Simulation summary

Crystal; Space group; Case; Theory; Calculated direct band gap [eV]; observed
triclinic Bi₃SbO₇; P1̄, triclinic; -; mBJ; 3.177; band gap = 2.71 eV (powder, UV-vis diffuse reflectance)
rhombohedral Al₄As₃Sb; R3m, rhombohedral; (101̄0)-plane biaxial strain: +1.2%; DFT (LDA); 0.466; -